How well do first-principles methods describe Sr2Sb2O7 weberite?

Band gap: calculated: TM 1.74 eV; GW (G0W0@r²SCAN) 3.85 eV; QSGW 5.31 eV; evGW0@r²SCAN 4.05 eV; DFT (PBEsol) 1.59 eV; an optimally tuned hybrid with spin-orbit coupling 4.29 eV; optB86b-vdW 1.65 eV; DD-RSH-CAM 5.14 eV; r²SCAN+D4 2.30 eV; PBEsol+D3(BJ) 1.41 eV; HSE06 hybrid DFT 3.34 eV; r2SCAN meta-GGA 2.30 eV; DFT-LDA 1.61 eV; DD-RSH-CAM with spin-orbit coupling 5.03 eV | expt.: 4.0 eV (weberite); 3.86 eV; 4.3 eV (orthorhombic, powder, UV-vis diffuse reflectance)